CrFe₅Al₄ (P4/mmm) (uniaxially strained by +2.25% along [001]) was studied in DFT-PBEsol, where its a equals 2.791 Å, its cell parameter along the c axis equals 14.58 Å, its mass per unit volume equals 6.421 g cm⁻³, its mean distance to the closest neighbouring atom equals 2.434 Å, its shortest center-to-vertex distance in the Al coordination polyhedron equals 2.449 Å and its distance from aluminum to the furthest atom in its first coordination sphere equals 2.916 Å. triclinic double perovskite strontium magnesium molybdate was studied in DFT-PBEsol, where its a equals 5.537 Å, its unit cell dimension b equals 5.537 Å, its cell parameter along the c axis equals 5.578 Å, its mass per unit volume equals 5.333 g cm⁻³ and its mean distance to the closest neighbouring atom equals 2.059 Å. Experiment gives Sr2MgMoO6 (P-1) a = 5.569 Å (neutron powder diffraction, on the paper's own axes). RuRhCo6 (Pmm2) (+1% biaxial strain in the (001) plane) was studied in DFT-PBEsol, where its a equals 2.575 Å, its unit cell dimension b equals 8.069 Å, its cell parameter along the c axis equals 4.383 Å, its mass per unit volume equals 10.16 g cm⁻³, its mean distance to the closest neighbouring atom equals 2.461 Å and its shortest center-to-vertex distance in the Rh coordination polyhedron equals 2.537 Å. Within DFT-r2SCAN, Ca2LaInS4 (P2/m) is found to have an a of 7.131 Å, a unit cell dimension b of 4.159 Å, a cell parameter along the c axis of 7.292 Å, a mass per unit volume of 3.741 g cm⁻³, a mean distance to the closest neighbouring atom of 2.876 Å and a β angle of the conventional unit cell of 108.5 deg. Pb₃CdSnTe₅ (R3m) was studied in DFT-r2SCAN, where its a equals 4.534 Å, its cell parameter along the c axis equals 55.49 Å, its mass per unit volume equals 7.518 g cm⁻³, its mean distance to the closest neighbouring atom equals 3.180 Å, its shortest center-to-vertex distance in the Cd coordination polyhedron equals 3.088 Å and its distance from cadmium to the furthest atom in its first coordination sphere equals 3.092 Å. tin selenide (SnSe) (P2₁/m) (uniaxially strained by -1% along [100]) was studied in rVV10, where its a equals 4.352 Å, its unit cell dimension b equals 4.335 Å, its cell parameter along the c axis equals 6.278 Å, its mass per unit volume equals 5.798 g cm⁻³, its mean distance to the closest neighbouring atom equals 2.791 Å and its shortest center-to-vertex distance in the Sn coordination polyhedron equals 2.791 Å. As measured, unstrained SnSe (Pnma) has a density of 6.18 g/cm³ (theoretical (fully dense) density). Within DFT-r2SCAN, Hf2InP (P63/mmc) is found to have an a of 3.547 Å, a cell parameter along the c axis of 15.04 Å, a mass per unit volume of 10.19 g cm⁻³, a mean distance to the closest neighbouring atom of 2.655 Å, a shortest center-to-vertex distance in the In coordination polyhedron of 3.083 Å and a distance from indium to the furthest atom in its first coordination sphere of 3.083 Å. Within DFT-HSE06, CaGe₂O₅ (P-1) is found to have an a of 5.456 Å, a unit cell dimension b of 5.521 Å, a cell parameter along the c axis of 6.902 Å, a mass per unit volume of 4.817 g cm⁻³, a mean distance to the closest neighbouring atom of 1.834 Å and a shortest center-to-vertex distance in the Ca coordination polyhedron of 2.288 Å. In experiments on it, c = 6.862 Å (powder X-ray diffraction, on the paper's own axes). In experiments on CaGe2O5 (phase not stated), the density is 4.86 g/cm³. EuPd5 (P6/mmm) (-0.5% biaxial strain in the (0001) plane) was studied in DFT-PBEsol, where its a equals 5.260 Å, its cell parameter along the c axis equals 4.397 Å, its mass per unit volume equals 10.78 g cm⁻³, its mean distance to the closest neighbouring atom equals 2.712 Å, its shortest center-to-vertex distance in the Pd coordination polyhedron equals 2.630 Å and its distance from palladium to the furthest atom in its first coordination sphere equals 2.672 Å. Within DFT-r2SCAN, zircon-type hafnium silicate (uniaxially strained by +0.75% along [110]) is found to have an a of 6.566 Å, a cell parameter along the c axis of 5.960 Å, a mass per unit volume of 6.995 g cm⁻³, a mean distance to the closest neighbouring atom of 1.705 Å, a shortest center-to-vertex distance in the Hf coordination polyhedron of 2.109 Å and a distance from hafnium to the furthest atom in its first coordination sphere of 2.257 Å. When unstrained HfSiO4 (hafnon, zircon type, I41/amd) is measured, a = 6.58, c = 5.98 Å (X-ray diffraction). When unstrained HfSiO4 (tetragonal, I41/amd) is measured, the density is 7 g/cm³ (298 K). Within DFT-r2SCAN, CaScS₂ (R-3m) is found to have an a of 3.806 Å, a cell parameter along the c axis of 19.08 Å, a mass per unit volume of 3.104 g cm⁻³ and a mean distance to the closest neighbouring atom of 2.679 Å. Y3Ir (Cmcm) (at 6 GPa) was studied in DFT-r2SCAN, where its a equals 3.843 Å, its unit cell dimension b equals 11.72 Å, its cell parameter along the c axis equals 8.839 Å, its mass per unit volume equals 7.653 g cm⁻³ and its mean distance to the closest neighbouring atom equals 2.842 Å.